{"formula": "LuPo6Rb3Sc2", "sg": "C2/m", "xc": "r²SCAN+D3(BJ)-ATM+SOC", "remark": "doubtful: the gap is so narrow that the bands may be inverted", "harmonic mean of the directional hole effective masses [m0]": 0.140}
{"formula": "(100) Au2BaCa2 surface", "sg": "I4/mmm", "case": "9.6-Å-thick slab", "xc": "HSE06", "theoretical energy gap [eV]": 0.00}
{"formula": "Pb2S2SeSn", "sg": "Pm", "case": "neutral Vac_Pb (site 3 of 4), 24 atoms per supercell, pure elements as reference", "xc": "MACE-MPA-0 (machine-learned potential)", "ΔE_f [eV]": 1.19}
{"formula": "KO9Rb2Ta3", "sg": "P3m1", "xc": "GGA-PBEsol", "mean atomic volume [Å³ per atom]": 12.9}
{"formula": "β-mercuric sulfide", "case": "Cl_S, substitution level 1/16", "xc": "HSE06", "theoretical widest gap in the density of states around E_F [eV]": 0.348, "theoretical HOMO-LUMO gap [eV]": 0.000, "experimental value": "HgS (F-43m): optical gap = 0.54 eV (film, absorption edge from transmission and reflection)"}
{"formula": "As2Sc6Se3Si", "sg": "C2/m", "case": "neutral Vac_Se (site 1 of 2), 36 atoms per supercell, pure elements as reference", "xc": "LDA", "remark": "doubtful: it includes the strain energy of another functional's geometry", "ΔE_f [eV]": 4.43}
{"formula": "K2SSe3SrZn2", "sg": "Cm", "xc": "SevenNet-0+D3(BJ) (machine-learned potential)", "ΔE_f [eV per atom]": -1.25}
{"formula": "BiS3Sb3Te3", "case": "2D sheet", "xc": "r²SCAN", "remark": "doubtful: this method may have relaxed the cell to another structure than the given one", "E_vac − E_CBM [eV]": 4.31}
{"formula": "TiWCr2N2", "sg": "P4mm", "case": "(110) surface, 8.3 Å film", "xc": "HSE06", "work function Φ [eV]": 3.81}
{"formula": "CrZrTaC3", "sg": "Imm2", "case": "(010) surface, 6.7 Å film", "xc": "GGA-PBEsol", "E_surf [J/m^2]": 1.48}
{"formula": "(100) AlLaPtSi2 surface", "sg": "I4mm", "case": "6.5-Å-thick slab", "xc": "HISS", "remark": "doubtful: it includes the strain energy of another functional's geometry", "E_surf [J/m^2]": 1.19}
{"formula": "AlCu4Ge3Sr2", "sg": "C222", "xc": "GGA-PBEsol", "electronic density of states near the Fermi level (within about 0.4 eV) [states/eV per atom]": 0.414}
{"formula": "Mg2Pd9W", "sg": "P4/mmm", "case": "Al_Mg, substitution level 1/8", "xc": "r²SCAN", "substitutional energy [eV]": -0.63}
{"formula": "Ag2Br2Cl3Cs3", "sg": "I4/mmm", "xc": "BEEF-vdW", "electron effective mass [m0]": 0.34}
{"formula": "NdTlS2", "sg": "R-3m", "xc": "HISS", "theoretical energy gap [eV]": 2.49}
{"formula": "NiPd4", "case": "(001)-oriented slab, film thickness ~9 Å, {100}-oriented with respect to the parent cubic axes", "xc": "LDA", "net spin moment [μB/atom]": 0.37}